| Compound | Space group | System | Theory | Magnetization M [μ_B/atom] | experiment |
|---|---|---|---|---|---|
| (110) B2 FeRh surface | No. 221 | 10.5 Å film | r2SCAN | 2.2 | - |
| VO2 | - | (100) film, about 11 Å thick | PBEsol | 0.3 | - |
| L10 NiFe | - | - | PBEsol | 1.6 | Fe0.5Ni0.5 (alloy, Fm-3m): saturation moment per atom 1.69 μB (experimental value quoted from Swartzendruber et al.) |
| rhombohedral MnNiSe$_2$ | No. 160 | - | rev-vdW-DF2 | 0.8 | - |